AlTaO4 [I4_1md, no. 109] was studied in DFT-PBEsol, where its calculated width of the largest electronic gap close to EF equals 2.567 eV and its calculated gap between the highest occupied and lowest unoccupied levels equals 2.567 eV. A neutral Si vacancy (site 1 of 2) in SnGeSi2O8 [Cmm2] (24-atom cell) was studied in DFT-HSE06, where its calculated width of the largest electronic gap close to EF equals 2.655 eV, its calculated gap between the highest occupied and lowest unoccupied levels equals 0.079 eV, its total spin magnetic moment of the cell equals 4 Bohr magnetons and its maximum site-projected spin moment equals 0.562 Bohr magnetons. Ti_{Y} (site 1 of 2) in Y2InGaAl2N6 [P1, no. 1] (Ti doping level: 16.7%) was studied in HSE03, where its calculated width of the largest electronic gap close to EF equals 2.881 eV, its calculated gap between the highest occupied and lowest unoccupied levels equals 0.083 eV, its total spin magnetic moment of the cell equals 1 Bohr magnetons and its maximum site-projected spin moment equals 0.608 Bohr magnetons. Within DFT (LDA), ordered W0.75Mo0.25Se2 [P-6m2, no. 187] is found to have a calculated width of the largest electronic gap close to EF of 0.753 eV and a calculated gap between the highest occupied and lowest unoccupied levels of 0.753 eV. Within DFT (LDA), V_{As}^× in ordered InP0.75As0.25 [Amm2, no. 38] (calculated in a cell of 32 atoms) is found to have a calculated width of the largest electronic gap close to EF of 0.379 eV and a calculated gap between the highest occupied and lowest unoccupied levels of 0.000 eV. Within GFN1-xTB (tight binding), Ag_{Hg} in Cu2HgBr4 [I-42m, no. 121] (1/5 substitution) is found to have a calculated width of the largest electronic gap close to EF of 2.623 eV and a calculated gap between the highest occupied and lowest unoccupied levels of 0.000 eV. Experimentally, Ta2O5 (phase not stated) has a band gap of 4.0 eV (n-type). V_{Ta}^× in B-Ta2O5 [C2/c, no. 15] (calculated in a cell of 28 atoms) was studied in TPSS (remark: doubtful), where its calculated width of the largest electronic gap close to EF equals 1.395 eV. V_{S}^× (site 2 of 2) in ordered MgS0.5Se0.5 [R3m, no. 160] (calculated in a cell of 32 atoms) was studied in HSE03, where its calculated width of the largest electronic gap close to EF equals 1.877 eV and its calculated gap between the highest occupied and lowest unoccupied levels equals 1.877 eV. Within DFT (LDA), In_{Ga}^× in ScInGaN3 [P3m1, no. 156] (calculated in a cell of 24 atoms) is found to have a calculated width of the largest electronic gap close to EF of 0.905 eV and a calculated gap between the highest occupied and lowest unoccupied levels of 0.905 eV. Within DFT-r2SCAN, V_{Ga}^× (site 2 of 5) in Ga5AlAs6 [P3m1, no. 156] (calculated in a cell of 36 atoms) (remark: doubtful: the moment doesn't fit the electron count, so bands are partly filled on this k-mesh) is found to have a calculated width of the largest electronic gap close to EF of 0.434 eV and a calculated gap between the highest occupied and lowest unoccupied levels of 0.000 eV. In experiments on undoped H2NiO2 (P-3m1), the band gap is 3.5 eV (powder, UV-Vis diffuse reflectance edge). N_{O} in brucite-type H2NiO2 (doped with 16.7% nitrogen and biaxially strained by +0.75% in the (0001) plane) was studied in SCAN (remark: doubtful), where its calculated width of the largest electronic gap close to EF equals 1.705 eV. In experiments on LaCuOSe (P4/nmm), the band gap is 2.8 eV (direct). Within DFT-PBEsol, LaCuOSe [P4/nmm, no. 129] is found to have a calculated width of the largest electronic gap close to EF of 1.386 eV and a calculated gap between the highest occupied and lowest unoccupied levels of 1.386 eV.